Q: What does PET-OMat-S (machine-learned potential) give for RuNi3Cu2 [P3m1]?
A: The atomic volume is 11.8 Å3/atom.

Task: estimate the DFT (PBEsol) result for AuAgTe4 [P2/c].
Answer: unit cell dimension a 8.842 Å, b 4.356 Å and unit-cell edge length c 10.09 Å
Experiment gives AuAgTe4 (P2/c) b = 4.478 Å (X-ray structure refinement, on the paper's own axes).

Q: What does SOGGA give for the (10-10) face of Ga6P5As [P31m] (thickness t = 17.4 Å)?
A: The electron affinity χ is 3.88 eV.

Task: estimate the r²SCAN+D3(BJ) result for Bi2Sb4STe8 [P1].
Answer: unit cell dimension a 4.267 Å, b 10.63 Å and unit-cell edge length c 11.31 Å

Q: What does DFT (PBEsol) give for the (11-20) face of Cu4Al3 [R3m] (thickness t = 5.4 Å)?
A: The mean density of states in a window of roughly ±0.2 eV centred on E_F is 0.426 states/eV per atom.

Task: estimate the vdW-DF3-opt1 result for the (100) surface of SrAuZn3 [I4mm] (6.4 Å film) (remark: doubtful: it includes the strain energy of another functional's geometry).
Answer: surface energy σ 0.94 J/m2

Task: estimate the hybrid DFT (HSE06) result for Si substituting for Al in SrAl2Te4 [Cccm] (1 in 8).
Answer: computed largest eigenvalue gap in the neighborhood of the Fermi level 1.341 eV and computed E_gap (HOMO-LUMO) 0.000 eV

Task: estimate the vdW-DF-cx result for a (001) film of TiNiCu2 (approximately 10 Å in thickness, {001}-oriented in the parent tetragonal frame, cobalt in place of the outermost copper).
Answer: work function 3.85 eV

Q: What does HISS give for a (100) film of ScNiC2 (~8 Å thick)?
A: The computed electronic band gap is 0.00 eV.

Q: What does WC give for neutral Cu on the Se site (Cu(Se)) in Sr2Cu2SSeF2 [P4mm] (32 atoms per supercell) (remark: doubtful)?
A: The net spin magnetic moment per cell is 1 μ_B.

Task: estimate the DFT (r2SCAN) result for SrNiSe2 [Cmcm].
Answer: atomic volume 24.5 Å3/atom

Task: estimate the DFT (r2SCAN) result for La3LuAl4O12 [Im-3m].
Answer: m_e* 0.54 m_e

Q: What does HISS give for Sb incorporated on the In sublattice (Sb(In)) in CuAu-ordered CuInS2 (1 in every 8 substituted)?
A: The computed largest eigenvalue gap in the neighborhood of the Fermi level is 1.740 eV and the computed E_gap (HOMO-LUMO) is 1.740 eV.
As measured, undoped CuInS2 (chalcopyrite, I-42d) has a band gap of 1.53 eV (300 K).

Q: What does MS0 give for a neutral native Al interstitial (Al(i)) in BaMg7Al5 [Cm] (26-atom supercell, referenced to the pure elements) (remark: doubtful: it includes the strain energy of another functional's geometry)?
A: The E_f is 1.10 eV.

Q: What does hybrid DFT (HSE06) give for the (110) face of MgYPdAg [F-43m] (thickness t = 16.8 Å) (remark: doubtful: it includes the strain energy of another functional's geometry)?
A: The surface energy σ is 0.94 J/m2.

Q: What does r²SCAN+rVV10 give for Ge incorporated on the O sublattice (Ge(O)) in CuO [P4_2/mmc] (1 in every 16 substituted)?
A: The mean density of states in a window of roughly ±0.4 eV centred on E_F is 0.503 states/eV per atom.

Q: What does DFT (r2SCAN) give for the (0001) surface of Pd3Te2 [R32] (10.6 Å film)?
A: The mean density of states in a window of roughly ±0.2 eV centred on E_F is 0.700 states/eV per atom.

Q: What does hybrid DFT (HSE06) give for Re incorporated on the Mn sublattice (Re(Mn)) in Mn4Ir7Ge6 [Im-3m] (1 in every 8 substituted) (remark: not the ground state)?
A: The mean density of states in a window of roughly ±0.4 eV centred on E_F is 0.273 states/eV per atom, the spin polarization near the Fermi level is 15.19 %, the net spin magnetic moment per cell is 36.5 μ_B and the largest on-site spin moment is 4.511 μ_B.

Task: estimate the DD-PBE0 result for K2SnSeTe [P-1].
Answer: computed largest eigenvalue gap in the neighborhood of the Fermi level 1.501 eV and computed E_gap (HOMO-LUMO) 1.501 eV

Q: What does DFT-LDA give for Te5S [P1]?
A: The formation energy is 0.02 eV/atom.

Task: estimate the HSE06@PBE result for a sheet of WMoS3Te [Cm] (2 ML) (remark: doubtful).
Answer: ionization potential (IP) 6.01 eV

Task: estimate the hybrid DFT (HSE06) result for Ir substituting for Co in CoPt3 [I4/mmm] (1 in 8).
Answer: mean density of states in a window of roughly ±0.4 eV centred on E_F 0.604 states/eV per atom, spin polarization near the Fermi level -32.65 %, net spin magnetic moment per cell 26.85 μ_B and largest on-site spin moment 2.474 μ_B

Task: estimate the r²SCAN+D3(BJ) result for a neutral Pd vacancy (V(Pd)) in MgPd2Au5 [Pbam] (32 atoms per supercell).
Answer: mean density of states in a window of roughly ±0.4 eV centred on E_F 0.274 states/eV per atom

Task: estimate the vdW-DF-C09 result for TiP [I4_1md].
Answer: net spin moment 0.16 Bohr magnetons per atom